GGA-PBEsol predicts that CoAgAl3 in P3m1 has an atomic volume of 15.1 Å3/atom. GGA-PBEsol predicts that B20 PtAl in P213 (at 6 GPa) has an atomic volume of 14.0 Å3/atom. GGA-PBEsol gives TaMo in P4/nmm an atomic volume of 16.4 Å3/atom. LDA predicts that rock-salt TaC in Fm-3m (+1.6% biaxial strain in the (001) plane) has an atomic volume of 11.1 Å3/atom. In the lab, unstrained TaC (Fm-3m) shows a volume of 11.04 Å³/atom (diffraction). TPSS gives magnesite (MgCO$_3$) (+0.5% biaxial strain in the (0001) plane) an atomic volume of 9.5 Å3/atom. Measurements on unstrained MgCO3 (R-3c) find a volume of 9.31 Å³/atom (diffraction). GGA-PBEsol predicts that hexagonal Li$_3$P (+1% biaxial strain in the (11-20) plane) has an atomic volume of 14.6 Å3/atom. In the lab, unstrained Li3P (P63/mmc) shows a volume of 14.63 Å³/atom (167 K, diffraction). LDA gives Heusler HfCu$_2$Al an atomic volume of 14.0 Å3/atom. GGA-PBEsol predicts that LaAlO$_3$ in P-6m2 has an atomic volume of 16.4 Å3/atom. Experimentally, LaAlO3 (Pm-3m) has a volume of 11.08 Å³/atom (diffraction). r²SCAN predicts that C15 TaV2 in Fd-3m has an atomic volume of 14.9 Å3/atom. In the lab, TaV2 (Fd-3m) shows a volume of 15.29 Å³/atom (diffraction). PET-OMAD-S (machine-learned potential) predicts that rhombohedral NaN$_3$ (+3% uniaxial strain along [0001]) has an atomic volume of 14.7 Å3/atom. Stillinger-Weber (force field) gives beta-HgS in F-43m an atomic volume of 25.1 Å3/atom. Experimentally, it has a volume of 25.05 Å³/atom (diffraction). GGA-PBEsol gives sinoite (Si$_2$N$_2$O) (at 6 GPa) an atomic volume of 11.4 Å3/atom. When Si2N2O (Cmc21) at ambient pressure is measured, the volume is 11.81 Å³/atom (diffraction). LAK gives AlBNAs in R3m an atomic volume of 12.6 Å3/atom. Stillinger-Weber (force field) predicts that cubic ZnS (at 2.5 GPa) has an atomic volume of 19.2 Å3/atom. In the lab, ZnS (F-43m) at ambient pressure shows a volume of 19.84 Å³/atom (diffraction). GGA-PBE predicts that rhombohedral Al$_4$C$_3$ in R-3m (+1% biaxial strain in the (0001) plane) has an atomic volume of 11.9 Å3/atom. Experiment gives unstrained Al4C3 (R-3m) a volume of 11.42 Å³/atom (diffraction). rSCAN gives AlSb (+3% uniaxial strain along [110]) an atomic volume of 30.0 Å3/atom. In experiments on unstrained AlSb (F-43m), the volume is 28.86 Å³/atom (diffraction).